Computed values

InGa4N5 [Imm2]; PET-OMAD-S (machine-learned potential) (remark: without LO-TO splitting); highest zone-center phonon 663 cm-1
Pt2Pd2Mg [Immm, #71], lattice parameters set to Pt2Pd2Zn values; r2SCAN (remark: without LO-TO splitting); highest zone-center phonon 299 cm-1
HfZrMoRh [P4mm]; PBEsol (remark: without LO-TO splitting); highest zone-center phonon 216 cm-1
Ca2RuZn3 [R-3m, #166]; PBEsol (remark: without LO-TO splitting); highest zone-center phonon 220 cm-1
BiTeBr [P21/m]; PET-MAD-S 1.6+D3(BJ) (machine-learned potential) (remark: without LO-TO splitting); highest zone-center phonon 152 cm-1 [observed: BiTeBr (ambient-pressure layered phase, BiTeI type, P3m1): highest zone-centre phonon = 152 cm⁻¹ (single crystal, 300 K, Raman spectroscopy)]
palladium ditelluride [P-3m1, #164], uniaxial [0001] strain of -2.25%, laterally clamped; PET-OMat-S (machine-learned potential) (remark: without LO-TO splitting); highest zone-center phonon 178 cm-1
Al3As2Sb [Imm2, #44]; PET-OMat-S (machine-learned potential) (remark: without LO-TO splitting); highest zone-center phonon 343 cm-1
Ge3Sn3C2 [Pmm2]; HISS (remark: without LO-TO splitting); highest zone-center phonon 760 cm-1